crystal; space group; system; theory; calculated electronic band gap [eV]; experimental value
O6Sr2TiZr; I4/m; +1.5% biaxial strain in the (110) plane; DFT (PBEsol); 2.5; -
orthorhombic perovskite potassium niobate; -; -; GW (G₀W₀@LDA); 3.4; -
barium sulfide; P63/mmc; +0.8% uniaxial strain along [1-100]; GW (G₀W₀@PBEsol); 3.7; unstrained BaS (Fm-3m): band gap 3.88 eV
Br4InNa; R-3m; -; rev-vdW-DF2; 0.5; -
cubic iron(II,III) oxide; -; -; rSCAN; 0.0; -
CsMn2O6Y; P-6m2; on the lattice of RbYMn2O6; DFT (PBE); 0.0; -
PtSiZr; F-43m; -; DFT (PBE); 1.4; -
AgCs2CuO2; C2/m; -; DFT (PBEsol); 1.2; -
AlGaO3; R3c; +0.75% biaxial strain in the (10-10) plane; PBE0@PBE; 6.3; AlGaO3 (alloy, R-3c): band gap 6.45 eV (film, XPS energy-loss onset)
Al5CuNi3Rh; P4mm; -; r2SCAN meta-GGA; 0.0; -
disilicon dinitride oxide; Cmc21; +1% uniaxial strain along [100]; DFT (PBE); 4.8; -
Cd4GeO8Si; I-4; on the lattice of Zn4GeSiO8; HSE06 hybrid DFT; 2.9; -
cubic tungsten trioxide; -; +1.6% uniaxial strain along [001], other dimensions held; WC; 0.4; unstrained WO3 (P21/c): band gap 2.7 eV (indirect)
Cu2GaO4Sc; P-3m1; on the lattice of Cu2GaAlO4; PBEsol0; 3.8; -
ZrSiO4; Cmmm; -; DFT (PBE); 1.5; ZrSiO4 (I41/amd): band gap 7.1 eV (estimate from synchrotron-excited luminescence spectra)
CoNiSi4; P4/mmm; -3.6% biaxial strain in the (001) plane, other dimensions held; DFT (PBE); 0.0; -
SnSSe; P63mc; -0.8% biaxial strain in the (0001) plane; PBE+D3(BJ); 0.6; SnSSe (alloy, P-3m1): band gap 1.59 eV (nanostructure, diffuse reflectance)
HfMo5CN5; P3m1; -2.25% biaxial strain in the (0001) plane; r2SCAN+rVV10; 0.0; -
lutetium scandate; P3m1; on the lattice of LaScO3; DFT (PBEsol); 3.2; -
As3In5P2; Imm2; +0.75% biaxial strain in the (010) plane; DFT-LDA; 0.0; As3In5P2 (alloy, F-43m): band gap 0.79 eV (film, 77 K, photoluminescence)
Br3F3Sc2; R3; -; r2SCAN+D3(BJ); 3.4; -
Ge6O; P-31m; at 5 GPa; DFT (PBE); 0.0; -
Al3GaO6; R3; -; GW (G₀W₀@PBE); 7.4; Al3GaO6 (alloy, R-3c): band gap 7.88 eV (film, XPS energy-loss onset)
GeSiO4; Fmmm; -; DFT (PBEsol); 3.7; -
CrS4Ta; Cmmm; +0.75% uniaxial strain along [010]; DFT (PBEsol); 0.0; -
FeNbTe3; P21/m; no spin; r2SCAN+rVV10; 0.0; -
ScY; P-6m2; -; rSCAN; 0.0; -
CoCu3; P4/mmm; -; DFT-LDA; 0.0; -
ClF2Na3; Immm; Immm order; r2SCAN meta-GGA; 5.6; -
Ge3I8Sn; P3m1; -; HSE06@PBE; 2.2; -
HfTiSe4; I-4m2; at 5 GPa; r2SCAN meta-GGA; 0.0; -
TiW; Cmmm; +1% biaxial strain in the (001) plane; DFT (PBE); 0.0; -